1. Ti2PtAl3 (P3m1): DFT (LDA) computed E_g 0.0 eV
2. Cu2ZnGeTe4 (I-4), -1.5% biaxial strain in the (001) plane: hybrid DFT (HSE06) computed E_g 0.7 eV
3. ScGa4N5 (I-4m2): DFT (r2SCAN) computed E_g 2.2 eV
4. orthorhombic WRu2Cu (Cmcm, No. 63): DFT (r2SCAN) computed E_g 0.0 eV
5. CrB-type vanadium monoboride, -2.4% uniaxial strain along [010], other dimensions held: hybrid DFT (HSE06) computed E_g 0.0 eV; vs experimental value: unstrained VB (Cmcm): band gap 0 eV (metallic, no gap)
6. monoclinic Cs6Au2IBr3 (C2, No. 5): MN15 computed E_g 4.6 eV
7. LuCoIrGe2 (I-4m2), on the lattice of LaCoIrGe2: HISS computed E_g 0.0 eV
8. monoclinic AlSBr (C2/m, No. 12), on the lattice of AlSCl: r2SCAN+D3(BJ) computed E_g 3.7 eV
9. tetragonal Na2InGaS4 (I-4, No. 82): DFT-PBEsol computed E_g 2.2 eV
10. NbVN2 (Pmm2), 3 + 3 superlattice: DFT (r2SCAN) computed E_g 0.0 eV
11. monoclinic CaClI (C2/m, No. 12), +1.5% uniaxial strain along [001]: HISS computed E_g 5.8 eV
12. LiAlSe2 (I-42d), on the lattice of LiAlS2: CAM-B3LYP computed E_g 6.4 eV; vs experimental value: unstrained LiAlSe2 (Pna21): band gap 3.6 eV (powder, optical band gap)